Task: estimate the PET-OMat-S (machine-learned potential) result for ZnZr3 in Pm-3m, No. 221.
Answer: lowest optical phonon at the zone centre (negative if imaginary) 144.0 cm⁻¹

Task: estimate the DFT-HSE06 result for NiSiTa in F-43m, No. 216.
Answer: density of states within about 0.2 eV of the Fermi level 0.513 states/eV per atom, mean Fermi velocity 5.101 10⁵ m/s, shear modulus (Hill average) 83.38 GPa, Young's modulus (Hill average) 220.3 GPa, elastic constant C11 308.1 GPa and elastic constant C12 153.7 GPa

Q: What does DFT (LDA) give for NTi2Zn MAX phase?
A: The density of states within about 0.2 eV of the Fermi level is 0.567 states/eV per atom.

Q: What does rVV10 give for Hf2Te6Ti in P-3m1, No. 164?
A: The bulk modulus is 31 GPa.

Q: What does DFT-PBEsol give for InMgZn in P-62m, No. 189 (constrained to the MgZnAl lattice)?
A: The density of states within about 0.2 eV of the Fermi level is 0.343 states/eV per atom.

Task: estimate the DFT-r2SCAN result for SiGe3O8 in P1.
Answer: highest zone-centre vibration of the computed cell 1068 cm⁻¹ and energy of mixing from GeO2 and SiO2 in the Ama2 structure 6.389 meV/atom

Q: What does SCAN give for CGaOSc in P6_3mc, No. 186 (constrained to the ScAlCO lattice)?
A: The theoretical band gap is 1.60 eV.

Task: estimate the vdW-DF3-opt1 result for T′-lanthanum copper oxide in I4/mmm, No. 139.
Answer: volume 14.2 Å³ per atom
In the lab, La2CuO4 (Cmce) shows a volume of 13.58 Å³/atom (diffraction).

Task: estimate the TPSS result for wolframite-type nickel tungsten oxide (remark: not the ground state).
Answer: largest spin moment on one atom 1.585 μB
Experimentally, it has an ordered moment of 2.25 μB (for Ni, by neutron diffraction, on a single crystal).

Q: What does DFT-HSE06 give for As2Bi3Ga2In3 in R3m, No. 160?
A: The volume is 31.8 Å³ per atom.

Task: estimate the DFT-PBEsol result for In4NP3 in P-43m, No. 215.
Answer: volume 22.6 Å³ per atom

Q: What does DFT-PBEsol give for Cs2Se4TlV in I-42m, No. 121 (under an applied pressure of 1 GPa)?
A: The lowest optical phonon at the zone centre (negative if imaginary) is 33.74 cm⁻¹, the mean electronic relative permittivity is 6.415 and the long-wavelength refractive index (mean over directions) is 2.533.

Q: What does WC give for CuSn2Sb in R-3m (on the lattice of AuSn2Sb)?
A: The density of states within about 0.2 eV of the Fermi level is 0.525 states/eV per atom and the mean Fermi velocity is 8.659 10⁵ m/s.

Q: What does DFT-r2SCAN give for Cs2NaSbSe4 in I-42m, No. 121?
A: The mean electron mass is 0.91 electron masses.

Task: estimate the DFT-PBEsol result for IrNi2Ag in R-3m.
Answer: elastic Debye temperature 375.4 K

Task: estimate the PET-OMAD-S+D3(BJ) (machine-learned potential) result for Al3As2P in P6_3mc, No. 186 (under uniaxial strain of -3% in the [1-100] direction).
Answer: mean lattice thermal conductivity at 300 K 33.52 W/(m K), lattice thermal conductivity across the c axis at 300 K 36.54 W/(m K), lattice thermal conductivity along the c axis at 300 K 27.49 W/(m K) and mean lattice thermal conductivity at 300 K with a single isotope of each element 33.52 W/(m K)

Task: estimate the DFT (LDA) result for Cd3S2Te4Zn3 in Cm, No. 8 (remark: doubtful: it includes the strain energy of another functional's geometry).
Answer: energy of formation -0.44 eV per atom

Q: What does DFT (LDA) give for AlIn2Sb3 in Cm, No. 8?
A: The density of states within about 0.2 eV of the Fermi level is 0.402 states/eV per atom.

Q: What does DFT-PBEsol give for Ag2Hf2NbO10P in C2, No. 5 (remark: doubtful)?
A: The hole mass (harmonic mean over directions) is 4.359 m_e.

Q: What does DFT-r2SCAN give for HfZrTi2Ge2Si6 in C2?
A: The density is 6.017 g/cm³, the mean distance to the nearest neighbour is 2.605 Å, the lattice constant a is 8.792 Å, the lattice constant b is 8.561 Å, the lattice constant c is 4.980 Å and the β of the conventional cell is 90.07 °.

Task: estimate the DFT (LDA) result for Mg2NBr in R3m.
Answer: mean electron mass 0.18 electron masses

Task: estimate the DFT-HSE06 result for tetragonal scheelite bismuth vanadium tetraoxide in I4_1/a, No. 88 (ε_biax = +2% in the (001) plane).
Answer: theoretical band gap 3.31 eV

Q: What does PET-OMat-S+D3(BJ) (machine-learned potential) give for BiS4Sb3SeTe in Cm, No. 8?
A: The bulk modulus is 32 GPa.

Task: estimate the r2SCAN+D4+SOC result for ordered K0.5Li0.5F in R-3m, No. 166.
Answer: energy of formation -2.83 eV per atom